orthorhombic YAlO3 (yttrium orthoaluminate) (Pnma), +2% biaxial strain in the (100) plane; LAK; hole effective mass m_h* harmonically averaged over directions 1.054 m0
orthorhombic HfPt6Ag (Cmmm), Cmmm order; MACE-MPA-0 (machine-learned potential); atomic volume 16.3 Å³/atom
monoclinic CoAg (P21/m); EAM (force field) (remark: doubtful); frequency of the lowest Γ-point optical mode (negative values denote imaginary frequencies) 57.20 cm^-1
monoclinic AsOF (Cc), +1% biaxial strain in the (100) plane; TASK; hole effective mass m_h* harmonically averaged over directions 1.800 m0
rhombohedral C3I3N3 (R-3c), at 3 GPa; HSE06+D3; computed direct band gap 3.305 eV
rhombohedral ordered Hg0.5Zn0.5O (R-3m), -1.6% biaxial strain in the (10-10) plane; DFT-r2SCAN (remark: doubtful: a label or description may not fit the structure that was computed); conduction-band effective mass 0.41 m0
triclinic C6H10N22O4 (P-1), at 1.5 GPa; HSE06+D3(BJ) (remark: without LO-TO splitting); highest-frequency Γ mode without LO–TO splitting 3636 cm^-1 [measured: C6H10N22O4 (P-1) at ambient pressure: highest zone-centre phonon 3417 cm⁻¹ (infrared)]
Cu3RuF7 (Cm); DFT-PBEsol; longitudinal wave velocity of the polycrystalline aggregate 3.735 km s⁻¹; speed of sound (shear waves, polycrystal) 1.631 km s⁻¹; Debye temperature Θ_D from the average sound velocity 234.9 K